{"formula": "tetragonal Sr2NiMoO6", "xc": "r2SCAN+U", "volumetric mass density [g cm⁻³]": 5.80, "E_hull (compound itself excluded from the hull) [meV per atom]": -21}
{"formula": "rhombohedral MgHf2Ni9", "sg": "R-3m", "case": "(02-21) face", "xc": "r²SCAN", "surface formation energy [J m-2]": 2.21}
{"formula": "cubic VAs", "sg": "Fm-3m", "case": "no spin", "lab value": "VAs (Pnma): density 6.28 g/cm³", "xc": "r²SCAN", "volumetric mass density [g cm⁻³]": 6.64, "E_coh [eV atom⁻¹]": 3.95, "total DOS at the Fermi energy [per eV per atom]": 1.373}
{"formula": "tetragonal Ga2GeTe", "sg": "I-42d", "xc": "r²SCAN", "high-frequency dielectric constant ε_∞ (r2SCAN)": 13.57}
{"formula": "Ga4SnSb2Te", "sg": "I-4", "xc": "HSE06", "calculated VBM–CBM gap [eV]": 0.60}
{"formula": "cubic IrSbTe", "sg": "P213", "lab value": "density 11.2 g/cm³ (pyrite type, 298 K, ordered, X-ray density)", "xc": "r2SCAN+rVV10", "volumetric mass density [g cm⁻³]": 11.06, "E_hull (compound itself excluded from the hull) [meV per atom]": -100, "E_coh [eV atom⁻¹]": 4.78}
{"formula": "monoclinic Ac(CN2)Cl", "sg": "P21/m", "xc": "HSE06", "calculated VBM–CBM gap [eV]": 5.05}
{"formula": "hexagonal MoS2", "sg": "P63/mmc", "case": "P substitutional on S", "xc": "a hydrogen-like model (on r2SCAN+rVV10's band mass)", "remark": "a hydrogen-like estimate", "distance of the deepest charge transition level from the closer band edge [eV]": 0.09, "P acceptor level above the valence band maximum [eV]": 0.09}
{"formula": "tetragonal Ca2Ge7O16", "sg": "P-4b2", "lab value": "volume 11.92 Å³/atom (295 K, diffraction)", "xc": "HSE06", "volume per atom [Å^3/atom]": 12.1}
{"formula": "rhombohedral GdAg3Se3", "sg": "R-3", "xc": "r²SCAN", "magnetic moment [Bohr magnetons per atom]": 0.00}
{"formula": "monoclinic Cu2CdGeTe3S", "sg": "Cm", "xc": "the study of doping limits (r2SCAN, against HSE06's band edges)", "n-type doping limit below the conduction band minimum [eV]": 0.27, "p-type pinning energy relative to the VBM [eV]": -0.10}
{"formula": "CaGa4O7", "sg": "C2/c", "case": "(201) surface", "xc": "r²SCAN", "surface formation energy [J m-2]": 1.20}